DFT results

GaLaSrO$_{4}$ in I4mm by HSE06 → electronic permittivity 4.00, refractive index 2.00, birefringence 0.036, reflectance below the gap 0.111, electronic polarisability 11.1 Å³ per formula unit [experimental value: GaLaSrO4 (tetragonal K2NiF4 type, I4/mmm): electronic permittivity 4.05 (single crystal, along c, 10 K, far-infrared reflectance); GaLaSrO4 (alloy, I4/mmm): refractive index 2.053 (along c, ellipsometry at 488 nm)]
MgGeSb2 in I-42d, at 300 K by r2SCAN+rVV10 → lattice thermal conductivity within one 100 nm grain (a) 3.6 W/(m K), lattice thermal conductivity within one 100 nm grain (b) 3.6 W/(m K), lattice thermal conductivity within one 100 nm grain (c) 3.4 W/(m K)
Al5C3N in P63/mmc, electrons by r2SCAN with spin–orbit coupling → Seebeck coefficient at 300 K (doping 1e+18 per cm³) -472 μV/K, Seebeck coefficient at 300 K (doping 1e+19 per cm³) -278 μV/K, Seebeck coefficient at 300 K (doping 1e+20 per cm³) -112 μV/K, Seebeck coefficient at 300 K (doping 1e+21 per cm³) -28 μV/K
Ru$_{2}$SrBa$_{3}$O$_{9}$ in P-3m1 by r²SCAN (remark: without LO-TO splitting) → highest zone-center phonon 787 cm-1
Ca$_{3}$SiO in Imma by HSE06 with spin–orbit coupling → undoped conductivity over relaxation time (a, 300 K) 1.9e-05 ×10¹⁸ per Ω m s, undoped conductivity over relaxation time (a, 600 K) 0.018 ×10¹⁸ per Ω m s, undoped conductivity over relaxation time (a, 900 K) 0.23 ×10¹⁸ per Ω m s, undoped conductivity over relaxation time (b, 300 K) 2.2e-05 ×10¹⁸ per Ω m s, undoped conductivity over relaxation time (b, 600 K) 0.020 ×10¹⁸ per Ω m s, undoped conductivity over relaxation time (b, 900 K) 0.24 ×10¹⁸ per Ω m s
AlSr$_{2}$BaO$_{4}$F in I4/mcm, 300 K by r²SCAN → median free path (heat carriers) 17 nm, median speed (heat carriers) 2.8 km/s, median lifetime (heat carriers) 5.7 ps
BeLiN in P2$_{1}$/c, free holes by HSE06 with spin–orbit coupling → Seebeck coefficient at 600 K (doping 1e+18 per cm³) 734 μV/K, Seebeck coefficient at 600 K (doping 1e+19 per cm³) 536 μV/K, Seebeck coefficient at 600 K (doping 1e+20 per cm³) 338 μV/K, Seebeck coefficient at 600 K (doping 1e+21 per cm³) 151 μV/K
RhAlCa$_{2}$O$_{5}$ in Cmc2$_{1}$ by r²SCAN (remark: signs depend on the cell's orientation) → Pockels coefficient (r33) 1.71 pm/V, Pockels coefficient (r42) -0.87 pm/V, Pockels coefficient (r13) 0.55 pm/V, Pockels coefficient (r51) 0.31 pm/V, Pockels coefficient (r23) -0.26 pm/V
TbRuSi in Pnma by r²SCAN → superconducting gap without 4f moments 0.33 meV, gap spread without 4f moments 27 %, London penetration depth without 4f moments 85 nm, coherence length without 4f moments 110 nm, Sommerfeld coefficient with phonon enhancement 8.8 mJ/(K² mol of formula units), states of both spins at Fermi level 0.80 per eV per atom
BiCa$_{2}$Na$_{3}$O$_{6}$ in Fddd by r²SCAN → rms displacement at 298 K (Na, a) 0.101 Å, rms displacement at 298 K (Na, b) 0.123 Å, rms displacement at 298 K (Na, c) 0.104 Å, rms displacement at 298 K (Ca, a) 0.080 Å, rms displacement at 298 K (Ca, b) 0.077 Å, rms displacement at 298 K (Ca, c) 0.073 Å
Y$_{4}$SrBaO$_{8}$ in Pmc2$_{1}$ by r²SCAN → powder d 0.07 pm/V, largest d with pump and harmonic polarised alike 0.16 pm/V, Miller ratio 0.003 pm/V
SbSeS$_{5}$ in P1 by r2SCAN with spin–orbit coupling → undoped conductivity over relaxation time (best conducting, 900 K) 0.00027 ×10¹⁸ per Ω m s, undoped conductivity over relaxation time (second, 900 K) 0.00019 ×10¹⁸ per Ω m s, undoped conductivity over relaxation time (third, 900 K) 7.7e-05 ×10¹⁸ per Ω m s